crystal, symmetry, functional, computed E_gap [eV], measured
ZnAlPSe, Pmn21, DFT (r2SCAN), 2.7, -
InAg₄₇S₂₄, P2/m, r2SCANh, 1.7, -
Al₂GaN₃, Cmc2₁, hybrid DFT (HSE06), 4.8, "Al2GaN3 (alloy, P63mc): band gap 4.87 eV (film, optical transmittance and reflectance)"
ZnP₂, P2₁/c, hybrid DFT (HSE06), 1.5, "ZnP2 (β): band gap 1.6 eV (single crystal, direct, forbidden transition, E perpendicular to c, optical absorption)"
Ta₂₄HgBa₅O₆₆, P321, hybrid DFT (HSE06), 4.4, -
HgAg₄₈S₂₃, Amm2, r2SCANh, 0.7, -
PtBa₂H₄, I4/mmm, r2SCAN+rVV10, 2.1, -
AlCsGeO₄, P2₁, r2SCAN0, 6.8, -